DFT results

- Ca<sub>5</sub>ZnIn<sub>4</sub>(110) slab (P4/mmm), 10.7 Å slab: GGA-PBEsol calculated band-gap energy 0.00 eV
- Pd4Ni4Pt (I4/mmm): HSE calculated band-gap energy 0.00 eV
- Ag<sub>3</sub>Cu (P-6m2): r2SCAN+D4 calculated band-gap energy 0.00 eV
- Au<sub>2</sub>GeSb(11-20) slab (R-3m), 4.0 Å slab: HSE calculated band-gap energy 0.00 eV
- Rh3Sn (Pm-3m), (111) surface, 11.3 Å film: GGA-PBEsol calculated band-gap energy 0.00 eV
- MgTe (R-3m), sheet, 2-layer: rVV10 calculated band-gap energy 2.37 eV; vs measured: bulk MgTe (zincblende, F-43m): band gap = 3.4 eV (direct, low temperature)
- La<sub>2</sub>PtPd, (11-20) film, slab thickness ca. 8 Å, Miller indices {110} referred to the underlying cubic lattice: SOGGA calculated band-gap energy 0.00 eV
- Hf<sub>4</sub>N (Cmmm): HSE calculated band-gap energy 0.00 eV
- NbW<sub>4</sub>S<sub>8</sub>Se<sub>2</sub> (Cm), sheet, 1 monolayer: DFT-LDA calculated band-gap energy 0.00 eV
- FeB-type MnB: r²SCAN calculated band-gap energy 0.00 eV; vs measured: band gap = 0 eV (a metal, no gap)
- ZnVO<sub>3</sub>(001) slab (P-1), 19.9 Å slab: r²SCAN calculated band-gap energy 0.86 eV
- In<sub>5</sub>P<sub>2</sub>As<sub>3</sub> (C2): HISS calculated band-gap energy 1.08 eV; vs measured: In5P2As3 (alloy, F-43m): band gap = 0.79 eV (film, 77 K, photoluminescence)
- TiTa<sub>2</sub>NbMo<sub>4</sub>(11-20) slab (R-3m), 4.5 Å slab: GGA-PBEsol calculated band-gap energy 0.00 eV
- Cr<sub>2</sub>Rh<sub>3</sub>Pt<sub>4</sub> (C2/m): r²SCAN (remark: not the ground state; doubtful) calculated band-gap energy 0.00 eV
- Ba<sub>2</sub>SiSe<sub>3</sub>S<sub>2</sub> (Cm): GGA-PBEsol calculated band-gap energy 1.01 eV
- Ag<sub>2</sub>SnTiS<sub>4</sub>(010) slab (Pmn2<sub>1</sub>), 13.1 Å slab: HISS calculated band-gap energy 2.16 eV
- Ti<sub>2</sub>Ru<sub>4</sub>PtAl<sub>3</sub>(11-20) slab (R3m), 6.4 Å slab: HSE12 calculated band-gap energy 0.00 eV
- HfSbTe (Immm): r2SCAN+rVV10 calculated band-gap energy 0.00 eV
- LuHCl (R-3m), sheet, 3-layer: HSE06+D3(BJ) calculated band-gap energy 0.00 eV
- U<sub>2</sub>W(100) slab (I4/mmm), 5.1 Å slab: HSE calculated band-gap energy 0.00 eV
- Nb<sub>4</sub>AuSiC<sub>2</sub>(11-20) slab (P-6m2), 7.9 Å slab: HSE calculated band-gap energy 0.00 eV
- Pt<sub>2</sub>Se<sub>3</sub>Te (P2/m): BEEF-vdW calculated band-gap energy 0.00 eV
- Ta<sub>2</sub>Al(001) slab (I4<sub>1</sub>/amd), 6.5 Å slab: HSE calculated band-gap energy 0.00 eV; vs measured: bulk Ta2Al (P42/mnm): band gap = 0 eV (metallic, no gap)
- Y<sub>2</sub>IrIn (P4/mmm): HISS calculated band-gap energy 0.00 eV